Simulation summary

HSE06@PBE predicts that monoclinic ordered Ge₀.₅Si₀.₅O₂ in C2 (biaxially strained by +3% in the (001) plane) has a calculated band-gap energy of 6.06 eV.

DFT-LDA gives trigonal ordered ReS₁.₂₅Se₀.₇₅ in P3m1 a DOS near E_F (about ±0.4 eV) of 0.730 states/eV per atom.

GGA-PBE predicts that hexagonal NiAgSn₂Al₂ in P-6m2 (at the lattice parameters of SbAgSn₂Al₂) (remark: doubtful) has a DOS near E_F (about ±0.2 eV) of 0.556 states/eV per atom.

PET-OMat-S (machine-learned potential) gives Ti2SeTe3 in P3m1 (remark: doubtful: it includes the strain energy of another functional's geometry) a formation enthalpy of -0.69 eV per atom.

PET-MAD-S 1.6 (machine-learned potential) predicts that orthorhombic TiTaAl₄ in Amm2 has an atomic volume of 15.7 Å³/atom.

GGA-PBEsol gives monoclinic Mg₄CuGaO₆ in P2/m (remark: doubtful) a static dielectric constant ε_0 of 36.0.

r²SCAN gives trigonal InGa₃Al₂As₆ in P3m1 a density ρ of 4.832 g/cm3, a ⟨d_NN⟩ of 2.472 Å, a lattice parameter along the a axis of 4.046 Å, a c lattice constant of 20.06 Å and a mean distance between the arsenic site and the 4 closest atoms of 2.489 Å.

GGA-PBEsol predicts that tetragonal ordered Hf₀.₅Zr₀.₅O₂ in P-4m2 (remark: doubtful) has a hole effective mass (harmonic mean over directions) of 1.605 m_0.

GFN1-xTB (tight binding) predicts that monoclinic ordered Ta₀.₂₅Nb₀.₇₅Se₂ in P2/m (-1.5% [100] uniaxial strain) has an atomic volume of 18.4 Å³/atom.

SevenNet-l3i5 (machine-learned potential) gives tetragonal BaCa₂PAs in P4mm ((100) in-plane biaxial strain of +1.6%, no out-of-plane cell relaxation) an E_strain of 3.592 meV atom⁻¹ and a direction-averaged in-plane stress σ_ip (positive for tension) of 0.942 GPa.

PET-OMAD-S+D3(BJ) (machine-learned potential) gives trigonal ordered Cd₀.₅Zn₀.₅Te in P3m1 (remark: without LO-TO splitting) an ω_max(Γ) of 189 cm^-1.

GGA-PBE gives cubic Fe₃Pb in Fm-3m an atomic volume of 14.5 Å³/atom.

GGA-PBEsol gives tetragonal ordered Ba₀.₅Sr₀.₅HfO₃ in P4/mmm (at 3 GPa) a calculated minimum direct energy gap of 3.814 eV.

HSE06@PBE gives PbGeO2 in Cmc21 (on the lattice of SnGeO2) a calculated band-gap energy of 2.28 eV.

DFT-LDA gives FeNi2 in Fmmm a magnetic moment of 1.28 μB per atom. Measurements on FeNi2 (alloy, Fm-3m) find a saturation moment per atom of 1.444 μB (2 K, SQUID).

r²SCAN predicts that rutile germanium(IV) oxide (remark: doubtful: the cell isn't fully relaxed) has a calculated band-gap energy of 2.40 eV. When it is measured, the band gap is 4.68 eV (rutile, 10 K, optical absorption).

MACE-MPA-0 (machine-learned potential) predicts that orthorhombic Ba₂BiTaO₆ in Pmm2 (remark: doubtful: it includes the strain energy of another functional's geometry) has a formation enthalpy of -2.60 eV per atom.

r2SCAN+SOC predicts that Y4AgHg2In in R-3m (remark: doubtful: it includes the strain energy of another functional's geometry) has a formation enthalpy of -0.59 eV per atom.

PBE+D3(BJ) predicts that rhombohedral ordered Ga₀.₅Al₀.₅As₀.₅Sb₀.₅ in R3m (+1.5% shear, axes [1-100] and [11-20]) has an E_strain of 0.466 meV atom⁻¹ and a shear stress σ_s of 0.554 GPa.

r²SCAN gives AuBiS2 in P-6m2 a hole effective mass (harmonic mean over directions) of 0.464 m_0.

GGA-PBEsol predicts that hexagonal Zr₂SnO₃ in P-6m2 has a formation enthalpy of -2.23 eV per atom.

GGA-PBEsol gives cubic copper thiochromite (CuCr₂S₄) in Fd-3m (at 5 GPa) a magnetic moment of 0.72 μB per atom. As measured, CuCr2S4 (spinel, Fd-3m) at ambient pressure has a saturation moment per atom of 0.657 μB (4.5 K).

PET-OMat-S (machine-learned potential) predicts that NaLiFe2F6 in Amm2 (-1% uniaxial strain along [001]) (remark: doubtful: it relaxed to a cell whose proportions differ from the given one's by over 8%) has an E_strain of 0.230 meV atom⁻¹ and a σ (uniaxial, tension positive) of -0.629 GPa.

r²SCAN gives B2 FeCo in Pm-3m a DOS near E_F (about ±0.2 eV) of 0.363 states/eV per atom, an average electron speed at the Fermi level of 5.714 10⁵ m/s, a spin polarization near the Fermi level of -23.81 % and a maximum atom-resolved spin moment of 3.045 Bohr magnetons. Experiment gives it an ordered moment of 2.8 μB (for Fe, ordered alloy, approximate, neutron diffraction and magnetization).

r2SCAN+SOC gives orthorhombic Nb₆BC₃ in Amm2 a DOS near E_F (about ±0.2 eV) of 0.397 states/eV per atom.

GGA-PBE predicts that monoclinic RbAu₃S₂ in C2/m has a m_e* of 0.37 m_0.

GGA-PBE gives monoclinic Co₂AlBi in P2₁ (+0.5% [010] uniaxial strain) a calculated band-gap energy of 0.00 eV.

HSEsol gives a two-dimensional structure of BiSbTe₃ (+1.6% in-plane biaxial strain) a calculated band-gap energy of 0.98 eV.

HSE gives LuScTa2O8 in P2 a calculated band-gap energy of 5.67 eV.

LAK gives trigonal ordered Hg₀.₅Cd₀.₅Se in P3m1 (at 1 GPa) an atomic volume of 30.3 Å³/atom.

PET-OMat-S (machine-learned potential) gives rock-salt yttrium monoarsenide an atomic volume of 24.8 Å³/atom. Experiment gives it a volume of 24.21 Å³/atom (diffraction).

optB86b-vdW gives a two-dimensional structure of ordered W₀.₅Mo₀.₅Se₂ (-1.6% in-plane biaxial strain) an electron affinity χ of 3.86 eV.